Simulation summary

Compound  Space group  System  lab value  Method  Remark  Highest-frequency Γ mode without LO–TO splitting [1/cm]
cinnabar (HgS)  P3221  +3% biaxial strain in the (0001) plane, other dimensions held  unstrained HgS (P3121): highest zone-centre phonon = 342 cm⁻¹ (Raman and infrared spectroscopy)  r2SCAN+D3(BJ)  without LO-TO splitting  345
In2Al3N5  I-4m2  -  -  hybrid DFT (HSE06)  without LO-TO splitting  776
VS  Pnma, no. 62  +2.25% shear strain between [001] and [100]  -  hybrid DFT (HSE06)  without LO-TO splitting  424
AgO  P42/mmc, no. 131  -  -  DFT-PBEsol  without LO-TO splitting  473
CsO  Cmce, no. 64  -  CsO (Immm): highest zone-centre phonon = 742.5 cm⁻¹ (powder, Raman)  GAM  without LO-TO splitting  758
Fr2RbH3  I4/mmm  -2% biaxial strain in the (100) plane  -  DFT (r2SCAN)  without LO-TO splitting  673
HfTiO4  I41md  +3.6% uniaxial strain along [001], other dimensions held  -  DFT-PBEsol  without LO-TO splitting  765
TiO2  C2/m, no. 12  -  TiO2 (rutile, P42/mnm): highest zone-centre phonon = 826 cm⁻¹ (Raman-active B2g mode)  DFT (r2SCAN)  without LO-TO splitting  805
CaCuP  P63/mmc, no. 194  -  -  DFT (r2SCAN)  without LO-TO splitting  301
CrMoSi3C5  R3m  -  -  PET-OMat-S (machine-learned potential)  without LO-TO splitting  790
SrZnSn  P63/mmc  -  -  PET-OMAD-S (machine-learned potential)  without LO-TO splitting  197
9R-BaRuO3  R-3m  -3.6% uniaxial strain along [11-20], other dimensions held  unstrained BaRuO3 (9-layer polytype, R-3m): highest zone-centre phonon = 625 cm⁻¹ (single crystal, 300 K, Raman scattering)  DFT-PBEsol  without LO-TO splitting  732
RuPtNiSi3  R3m  -  -  DFT-PBEsol  without LO-TO splitting  397
LiICl2  P63/mmc  -  -  DFT (r2SCAN)  without LO-TO splitting  298
NiAs-type BaO  P63/mmc  -2.4% uniaxial strain along [1-100]  unstrained BaO (Fm-3m): highest zone-centre phonon = 146 cm⁻¹ (infrared TO mode)  B3LYP  without LO-TO splitting  430
MnFe3  Pm-3m, no. 221  -  -  hybrid DFT (HSE06)  without LO-TO splitting  289
Na2CuSbS4  I-42m, no. 121  -  -  hybrid DFT (HSE06)  without LO-TO splitting  368
AuPbSb  F-43m, no. 216  -  -  DFT (LDA)  without LO-TO splitting  92
epsilon-InSe  -  +1% uniaxial strain along [11-20]  unstrained InSe (P-6m2): highest zone-centre phonon = 226 cm⁻¹ (Raman scattering)  HSE06+D3  without LO-TO splitting  228
Zr2PdSb3  P-4m2, no. 115  +1.5% biaxial strain in the (001) plane  -  PET-OMat-S (machine-learned potential)  without LO-TO splitting  182
ordered Ca0.5Sr0.5F  R-3m, no. 166  -  -  hybrid DFT (HSE06)  without LO-TO splitting  284
GaAl3P2Sb2  P-4m2, no. 115  +1% uniaxial strain along [001]  -  DFT (r2SCAN)  without LO-TO splitting  406
MgZr3As  Pm-3m  -  -  DFT (r2SCAN)  without LO-TO splitting  385
Nb2BAs  P63/mmc, no. 194  -  -  hybrid DFT (HSE06)  without LO-TO splitting  628